Simulation summary

GGA-PBEsol gives Ni a magnetization M of 0.61 μB/atom. Measurements on it find a saturation moment per atom of 0.6 μB (bulk). GGA-PBEsol gives MnNiP (space group Pnma) a magnetization M of 0.72 μB/atom. GGA-PBEsol predicts that hexagonal TaMnFe4 (space group P-6m2, #187) (on the lattice of VMnFe4) (remark: doubtful) has a magnetization M of 0.36 μB/atom. LDA predicts that CoFe3 (space group P4/mmm) (+1.5% biaxial strain in the (001) plane, other dimensions held) has a magnetization M of 2.26 μB/atom. In the lab, unstrained Fe0.75Co0.25 (alloy, Im-3m) shows a saturation moment per atom of 2.45 μB (magnetization). LDA gives orthorhombic FePtB2 (space group Amm2, #38) (on the lattice of FeNiB2) a magnetization M of 0.04 μB/atom. LDA predicts that CuFe7C2 (space group P4/mmm) has a magnetization M of 1.31 μB/atom. GGA-PBE gives GdSc3O6 (space group Cm) a magnetization M of 0.70 μB/atom. GGA-PBE gives orthorhombic VGeO4 (space group Cmmm, #65) (on the lattice of MnGeO4) a magnetization M of 0.16 μB/atom. GGA-PBE predicts that monoclinic MnMgOS (space group Cm, #8) has a magnetization M of 0.00 μB/atom. GGA-PBEsol gives orthorhombic MnFeNi2 (space group Pmmm, #47) (-3.6% biaxial strain in the (001) plane) a magnetization M of 0.00 μB/atom. r²SCAN predicts that tetragonal La2RuVO6 (space group P4/mmm, #123) (remark: doubtful) has a magnetization M of 0.02 μB/atom. TPSS predicts that cubic MnRhCd2 (space group Fm-3m, #225) (at 6 GPa) has a magnetization M of 0.96 μB/atom.